DFT (LDA) gives CaMg5P4 [#164] an average volume per atom of 20 A^3/atom.
DFT-HSE06 predicts that LiAgAt2 [#156] has an average volume per atom of 38 A^3/atom.
DFT (LDA) gives Zn2HgTe3 [I212121] an average volume per atom of 26 A^3/atom.
DFT-PBEsol predicts that Rb2As2Cl3F5 [P1] has an average volume per atom of 26 A^3/atom.
DFT-r2SCAN predicts that MgHfZn [#107] has an average volume per atom of 19 A^3/atom.
DFT (LDA) predicts that W3Mo [P4/nmm] has an average volume per atom of 15 A^3/atom.
DFT-PBEsol predicts that FrRb2TaO4 [#121] ((001)-plane biaxial strain: -1%) has an average volume per atom of 23 A^3/atom.
DFT-PBEsol gives Pt5Au [P4/mmm] (-1.2% biaxial strain in the (001) plane) an average volume per atom of 15 A^3/atom.
r2SCAN+rVV10 predicts that Au3Ag2 [C2/m] has an average volume per atom of 17 A^3/atom.
DFT-PBEsol gives TaPd6Sn [#123] an average volume per atom of 15 A^3/atom.
DFT-PBEsol predicts that LiInS2 [#160] has an average volume per atom of 22 A^3/atom. In the lab, LiInS2 (Pna21) shows a volume of 22.43 Å³/atom (diffraction).
r2SCAN+SOC gives Ag2MgSnCl6 [#146] an average volume per atom of 25 A^3/atom.
PET-MAD-S 1.6+D3(BJ) (machine-learned potential) predicts that InSbS3 [#12] ((100)-plane biaxial strain: -1%) has an average volume per atom of 24 A^3/atom.
DFT-PBEsol predicts that CdGa2O4 [Imma] has an average volume per atom of 11 A^3/atom.
SevenNet-l3i5 (machine-learned potential) predicts that In3Ga2As5 [R3m] (+3% biaxial strain in the (0001) plane) has an average volume per atom of 28 A^3/atom.
rigid-ion Morse (force field) gives Sr6ZrO8 [#225] (uniaxial strain ε = +1.5% along [111]) an average volume per atom of 18 A^3/atom.
DFT (LDA) gives TaNbCTe2 [C2/m] an average volume per atom of 19 A^3/atom.
DFT (LDA) gives chalcopyrite ZnGeSb2 [I-42d] (-1.5% biaxial strain in the (001) plane) an average volume per atom of 27 A^3/atom.
DFT-HSE06 gives PdGe [#198] (at 10 GPa) an average volume per atom of 15 A^3/atom. Experimentally, PdGe (Pnma) at ambient pressure has a volume of 15.75 Å³/atom (diffraction).
DFT-HSE06 predicts that NaRbSe [#129] has an average volume per atom of 35 A^3/atom.
MACE-MPA-0 (machine-learned potential) predicts that ZrS2 [Fd-3m] has an average volume per atom of 24 A^3/atom.
DFT-PBEsol gives CaSnN2 [#122] an average volume per atom of 16 A^3/atom.
DFT-PBEsol predicts that CsRbHfCl2I4 [Cm] has an average volume per atom of 38 A^3/atom.
DFT (LDA) predicts that KLiCdS2 [#119] has an average volume per atom of 21 A^3/atom.
PET-OMat-S (machine-learned potential) predicts that ordered AlP0.5As0.5 [#26] (uniaxial strain ε = +0.5% along [100]) has an average volume per atom of 22 A^3/atom.
DFT-HSE06 gives Ti2Pt2NiCuAl2 [P-4m2] an average volume per atom of 14 A^3/atom.
HSE12s gives PdPtGe2 [#31] an average volume per atom of 16 A^3/atom.
DFT-r2SCAN predicts that BaSrSn2S4 [#10] has an average volume per atom of 28 A^3/atom.
DFT-r2SCAN predicts that TlInCd2F4Cl2 [#107] has an average volume per atom of 21 A^3/atom.
PET-OMat-S (machine-learned potential) gives Ga2Al3P3As2 [Imm2] (at 1 GPa) an average volume per atom of 22 A^3/atom.
SevenNet-l3i5 (machine-learned potential) predicts that CdY2SiO6 [#148] has an average volume per atom of 12 A^3/atom.
DFT-PBEsol gives CdWN2 [P63/mmc] an average volume per atom of 11 A^3/atom.